DFT results

- Pb3Tl2O5F2 [I4/mmm]: SevenNet-l3i5 (machine-learned potential) (remark: without LO-TO splitting) highest optical phonon frequency at Γ 536 1/cm
- LiPbAlP2 [Pmmm]: PBEsol (remark: without LO-TO splitting) highest optical phonon frequency at Γ 435 1/cm
- In4AlP4As [Cm]: SevenNet-0 (machine-learned potential) (remark: without LO-TO splitting) highest optical phonon frequency at Γ 387 1/cm
- rock salt NbC [Fm-3m], biaxial ε_∥ = +2.25%, (001) plane: LAK (remark: without LO-TO splitting) highest optical phonon frequency at Γ 505 1/cm; vs measured: unstrained NbC (Fm-3m): zone-centre TO phonon 567 cm⁻¹ (zone-centre optical mode, TO and LO not distinguished)
- CrSi2 [P6422]: PBEsol (remark: without LO-TO splitting) highest optical phonon frequency at Γ 483 1/cm; vs measured: highest zone-centre phonon 456 cm⁻¹ (the highest Raman-active mode, at 295 K, by Raman spectroscopy, on a single crystal)
- Pb2HfTiO6 [P4mm]: SevenNet-0 (machine-learned potential) (remark: without LO-TO splitting) highest optical phonon frequency at Γ 737 1/cm
- β-SnSe, biaxially strained by +2% in the (010) plane, cell otherwise fixed: rev-vdW-DF2 (remark: without LO-TO splitting) highest optical phonon frequency at Γ 162 1/cm
- CsCl-type RuSc: r2SCAN (remark: without LO-TO splitting) highest optical phonon frequency at Γ 219 1/cm